DFT results

| formula | space group | system | method | remark | result | experiment |
|---|---|---|---|---|---|---|
| AlGaIn2O6 | P-6m2 | - | PBEsol | doubtful | hole eff. mass (directional harmonic avg.) 1.801 m_e | - |
| AgRu | P4/mmm | - | PW91 | doubtful | largest atomic spin magnetic moment 0.404 Bohr magnetons | - |
| Zn2Hg3Cd3Se8 | Cmm2 | - | PET-OMat-S (machine-learned potential) | - | V/N 28.5 Å³/atom | - |
| karelianite (V2O3) | - | - | PBE | doubtful | DOS near EF (about ±0.2 eV) 0.318 states/eV per atom; electron spin polarization in an energy window around EF 41.36 %; largest atomic spin magnetic moment 1.063 Bohr magnetons | ordered moment 1.2 μB (for V) |
| corundum-type Ti2O3 | - | - | PBEsol | - | V/N 10.2 Å³/atom | volume 10.53 Å³/atom (diffraction) |
| W5GeSi2 | Ima2 | +2.4% biaxial strain in the (100) plane | PBEsol | doubtful: the average over energy may be far from the value at the Fermi level itself, and can even change the other way | DOS near EF (about ±0.4 eV) 0.564 states/eV per atom | - |
| Cs2AgInBr3Cl3 | Cmcm | - | PBEsol | - | frequency of the highest optical mode at Γ in the computed cell 250.9 cm^-1; ΔE vs. Fmm2 order 15.76 meV/atom | - |
| TiSSe | - | sheet | PBE | without LO-TO splitting | ω_max(Γ) 351 cm^-1 | - |
| GaAuOTe | R3m | at 2 GPa | AM05 | doubtful | average electron speed at the Fermi level 8.431 10⁵ m/s | - |
| Ni3RuSi4 | Pm | +1% biaxial strain in the (001) plane | PBE | - | lattice parameter a 5.502 Å; unit-cell parameter b 3.099 Å; c 5.983 Å; calculated density 6.339 g/cm^3; mean nearest-neighbour (NN) spacing 2.330 Å; shortest bond length from Si to its first coordination sphere 2.308 Å | - |
| SiO2 | P6222 | +0.5% uniaxial strain along [0001] | PBE | - | strain energy per atom 0.101 meV/atom; tension-positive uniaxial stress 0.494 GPa | - |
| Ba2BiTaO6 | P4/mmm | - | RPBE | - | DOS near EF (about ±0.2 eV) 0.087 states/eV per atom | - |
| AgP2 | P21/c | +1% biaxial strain in the (001) plane | PET-MAD-S 1.6 (machine-learned potential) | - | V/N 19.1 Å³/atom | unstrained AgP2 (P21/c): volume 18.76 Å³/atom (diffraction) |
| In2Ga2AsPSb2 | Pm | - | PET-OMat-S+D3(BJ) (machine-learned potential) | - | V/N 28.0 Å³/atom | - |
| Si2CGe | Pmm2 | - | PBE | - | DOS near EF (about ±0.2 eV) 0.129 states/eV per atom | - |
| Re3B | Cmcm | +2% uniaxial strain along [010] | PBE | - | DOS near EF (about ±0.2 eV) 0.555 states/eV per atom; strain energy per atom 5.903 meV/atom; tension-positive uniaxial stress 7.562 GPa | - |